DFT results

Within DFT-r2SCAN, MnFe15 (space group Pm-3m) is found to have a lattice constant a of 5.702 angstrom.

Substitutional Ni (site 1 of 2) in hexagonal manganese (Mn) (space group P6_3/mmc, No. 194) (Ni doping level: 16.7%) was studied in DFT-r2SCAN, where its lattice constant a equals 2.447 angstrom, its c equals 12.05 angstrom, its mean dopant–neighbour distance over the 12 closest atoms equals 2.469 angstrom and its change in average atomic volume equals -0.136 %.

Within DFT-r2SCAN, Cs2NiPo2 (space group Immm) is found to have a lattice constant a of 4.010 angstrom, a unit-cell edge length b of 8.632 angstrom, a c of 11.58 angstrom, a ρ of 6.150 g/cc, a ⟨d_NN⟩ of 3.148 angstrom and a smallest interatomic separation of 2.649 angstrom.

Hg incorporated on the Ag sublattice (site 4 of 6) in trigonal AuAg3In2 (space group P3m1, No. 156) (1-in-24 replacement) was studied in DFT-r2SCAN, where its lattice constant a equals 3.054 angstrom, its c equals 29.44 angstrom, its mean dopant–neighbour distance over the 12 closest atoms equals 3.050 angstrom and its change in average atomic volume equals 0.551 %.

Ti incorporated on the Mg sublattice in AlB2-type magnesium diboride (space group P6/mmm, No. 191) (1-in-8 replacement) was studied in DFT-r2SCAN, where its lattice constant a equals 3.064 angstrom, its c equals 3.464 angstrom, its mean dopant–neighbour distance over the 12 closest atoms equals 2.449 angstrom and its change in average atomic volume equals -1.633 %.

Within DFT-r2SCAN, monoclinic Hg2As3Br (space group C2/c, No. 15) is found to have a lattice constant a of 8.183 angstrom, a unit-cell edge length b of 9.374 angstrom and a c of 8.262 angstrom. In the lab, it shows a = 8.091, b = 9.3, c = 8.108 Å (on the paper's own axes).

Zn incorporated on the Ge sublattice in tetragonal ScAlGe (space group I4/mmm, No. 139) (1-in-10 replacement) was studied in DFT-PBEsol, where its lattice constant a equals 3.925 angstrom, its c equals 13.71 angstrom, its mean dopant–neighbour distance over the 9 closest atoms equals 2.744 angstrom and its change in average atomic volume equals 0.188 %.

Within DFT-r2SCAN, CdHg3Te4 (space group Pmn21) is found to have a lattice constant a of 9.275 angstrom, a unit-cell edge length b of 8.033 angstrom and a c of 7.621 angstrom.

Within DFT-r2SCAN, Mg substituting for Ga (site 4 of 4) in Ga4BNP4 (space group R3m) (1 in 12) is found to have a lattice constant a of 3.592 angstrom, a c of 44.90 angstrom, a mean dopant–neighbour distance over the 4 closest atoms of 2.335 angstrom and a change in average atomic volume of 0.387 %.

Within DFT-r2SCAN, monoclinic Ti3ZnAl (space group C2/c, No. 15) is found to have a lattice constant a of 3.926 angstrom, a unit-cell edge length b of 20.72 angstrom and a c of 3.926 angstrom.

monoclinic Ga3Al3P4Sb2 (space group Cm, No. 8) was studied in DFT-r2SCAN, where its lattice constant a equals 13.33 angstrom, its unit-cell edge length b equals 4.020 angstrom and its c equals 11.38 angstrom.

Sn incorporated on the In sublattice in orthorhombic IGZO (InGaZnO4) (space group Cmcm, No. 63) (1-in-4 replacement) was studied in DFT-r2SCAN, where its lattice constant a equals 5.810 angstrom, its unit-cell edge length b equals 8.972 angstrom, its c equals 6.444 angstrom, its mean dopant–neighbour distance over the 6 closest atoms equals 2.126 angstrom and its change in average atomic volume equals 0.739 %.

Within DFT-PBEsol, Mo incorporated on the Ni sublattice in Ni3Sn-type Ni3In (1-in-18 replacement) is found to have a lattice constant a of 5.304 angstrom, a c of 4.202 angstrom, a mean dopant–neighbour distance over the 12 closest atoms of 2.631 angstrom and a change in average atomic volume of 2.092 %.

Within DFT-r2SCAN, Pt incorporated on the P sublattice in tetragonal CuPN2 (space group I-42d, No. 122) (Pt doping level: 25%) is found to have a lattice constant a of 4.457 angstrom, a c of 8.222 angstrom, a mean dopant–neighbour distance over the 4 closest atoms of 2.049 angstrom and a change in average atomic volume of 6.536 %.

Within DFT-r2SCAN, Fe incorporated on the Cu sublattice in 3R-copper aluminum oxide (Fe doping level: 14.3%) is found to have a lattice constant a of 2.844 angstrom, a c of 17.02 angstrom and a change in average atomic volume of 0.356 %.

Within DFT-r2SCAN, Ni substituting for Al (3-fold site) in RhAl3 (space group P63/mmc) (1 in 24) is found to have a lattice constant a of 4.241 angstrom, a c of 7.753 angstrom, a mean dopant–neighbour distance over the 3 closest atoms of 2.549 angstrom and a change in average atomic volume of -0.538 %.

Ge incorporated on the Sn sublattice in cubic MnPd2Sn (space group Fm-3m, No. 225) (1-in-8 replacement) was studied in DFT-r2SCAN, where its lattice constant a equals 6.365 angstrom, its mean dopant–neighbour distance over the 8 closest atoms equals 2.655 angstrom and its change in average atomic volume equals -1.180 %.

Rb incorporated on the Cs sublattice in tetragonal Cs2SbOF5 (space group I4mm, No. 107) (1-in-8 replacement) was studied in DFT-HSE06, where its lattice constant a equals 6.375 angstrom, its c equals 10.03 angstrom, its mean dopant–neighbour distance over the 12 closest atoms equals 3.308 angstrom and its change in average atomic volume equals -1.071 %.

Cr substituting for Mn in MnCo2Ge (space group Fm-3m) (12.5% Cr) was studied in DFT-PBEsol, where its lattice constant a equals 5.654 angstrom, its mean dopant–neighbour distance over the 8 closest atoms equals 2.445 angstrom and its change in average atomic volume equals 0.046 %.

Zn incorporated on the Hg sublattice (site 1 of 2) in tetragonal Hg2SnGeAs4 (space group I-4, No. 82) (1-in-8 replacement) was studied in DFT-PBEsol, where its lattice constant a equals 6.003 angstrom, its c equals 11.64 angstrom, its mean dopant–neighbour distance over the 4 closest atoms equals 2.477 angstrom and its change in average atomic volume equals -1.485 %.

Within DFT-r2SCAN, Ba incorporated on the Sr sublattice (site 3 of 3) in monoclinic Sr3CaRu2O9 (space group P2_1/c, No. 14) (1-in-12 replacement) (remark: not the ground state) is found to have a lattice constant a of 14.09 angstrom, a unit-cell edge length b of 5.718 angstrom, a c of 9.890 angstrom, a mean dopant–neighbour distance over the 8 closest atoms of 2.795 angstrom and a change in average atomic volume of 0.590 %.

triclinic Ta2TiPt2Se10 (space group P1, No. 1) was studied in r2SCAN+D3(BJ), where its lattice constant a equals 3.584 angstrom, its unit-cell edge length b equals 8.657 angstrom and its c equals 11.11 angstrom.

tetragonal BaPb3S4 (space group P4/mmm, No. 123) was studied in DFT-HSE06, where its lattice constant a equals 4.311 angstrom, its c equals 12.14 angstrom, its ρ equals 6.530 g/cc, its ⟨d_NN⟩ equals 2.973 angstrom and its mean S–neighbor distance (6 nearest neighbors) equals 3.044 angstrom.

Within DFT-r2SCAN, Li incorporated on the Au sublattice (12-fold site) in hexagonal Au7Cu2 (space group P-62m, No. 189) (1-in-21 replacement) is found to have a lattice constant a of 7.773 angstrom, a c of 2.797 angstrom, a mean dopant–neighbour distance over the 12 closest atoms of 2.814 angstrom and a change in average atomic volume of -0.964 %.

Cl substituting for O in Hf2N2O (space group I4/mmm) (1 in 5) was studied in DFT-r2SCAN, where its lattice constant a equals 4.017 angstrom, its c equals 10.90 angstrom, its mean dopant–neighbour distance over the 2 closest atoms equals 2.421 angstrom and its change in average atomic volume equals 2.563 %.

orthorhombic GdMnGe2O7 (space group Cmme, No. 67) was studied in DFT-PBEsol, where its lattice constant a equals 7.835 angstrom, its unit-cell edge length b equals 13.39 angstrom and its c equals 4.759 angstrom.

Se substituting for Cl (site 2 of 4) in AgCl (space group R3m) (1 in 16) was studied in DFT-r2SCAN, where its lattice constant a equals 4.108 angstrom, its c equals 42.00 angstrom, its mean dopant–neighbour distance over the 4 closest atoms equals 2.533 angstrom and its change in average atomic volume equals -4.702 %.

monoclinic Ti3Sn6S6PSe11 (space group Cm, No. 8) was studied in rVV10, where its lattice constant a equals 13.25 angstrom, its unit-cell edge length b equals 11.30 angstrom and its c equals 9.121 angstrom.

Fe incorporated on the Co sublattice in cubic TaIrCo4 (space group F-43m, No. 216) (1-in-16 replacement) was studied in DFT-PBEsol, where its lattice constant a equals 6.589 angstrom, its mean dopant–neighbour distance over the 6 closest atoms equals 2.321 angstrom and its change in average atomic volume equals 0.228 %.

Within DFT-r2SCAN, vanadium incorporated on the Ti sublattice (site 2 of 2) in D024 TiPd3 (space group P6_3/mmc, No. 194) (1-in-12 replacement) is found to have a lattice constant a of 5.510 angstrom, a c of 8.980 angstrom, a mean dopant–neighbour distance over the 12 closest atoms of 2.769 angstrom and a change in average atomic volume of 0.030 %.

Within DFT-r2SCAN, orthorhombic Ca2Ir4CuGe3 (space group C222, No. 21) is found to have a lattice constant a of 5.889 angstrom, a unit-cell edge length b of 5.891 angstrom and a c of 10.19 angstrom.

Si incorporated on the C sublattice (next to 6 Hf) in monoclinic Hf2Ta4C5 (space group C2/m, No. 12) (1-in-15 replacement) was studied in DFT-r2SCAN, where its lattice constant a equals 6.114 angstrom, its unit-cell edge length b equals 3.501 angstrom, its c equals 14.18 angstrom, its mean dopant–neighbour distance over the 6 closest atoms equals 2.557 angstrom and its change in average atomic volume equals 2.829 %.